{"compound": "LiMnVO5", "space_group": "R3", "method": "r2SCAN+U", "V/N [Å³/atom]": 12}
{"compound": "InCl", "space_group": "Fm-3m, No. 225", "method": "DFT-PBE", "V/N [Å³/atom]": 34, "experiment": "InCl (P213): volume = 29.56 Å³/atom (diffraction)"}
{"compound": "K2PdBr5", "space_group": "P4/mmm", "method": "r2SCAN+rVV10", "V/N [Å³/atom]": 32}
{"compound": "TcO2·2H2O", "space_group": "C2/m, No. 12", "method": "r2SCAN+rVV10", "V/N [Å³/atom]": 8}
{"compound": "TiO2", "space_group": "Cmce, No. 64", "method": "r2SCANh", "V/N [Å³/atom]": 14, "experiment": "TiO2 (P42/mnm): volume = 10.38 Å³/atom (diffraction)"}
{"compound": "Ca2FeNbO6", "space_group": "R3, No. 146", "method": "PBE+U", "V/N [Å³/atom]": 12}
{"compound": "SrCaSn", "space_group": "P-62m, No. 189", "method": "DFT-PBE", "V/N [Å³/atom]": 35, "experiment": "SrCaSn (Pnma): volume = 35.12 Å³/atom (diffraction)"}
{"compound": "Zr2CuAl3", "space_group": "R-3m", "method": "DFT-r2SCAN", "V/N [Å³/atom]": 17}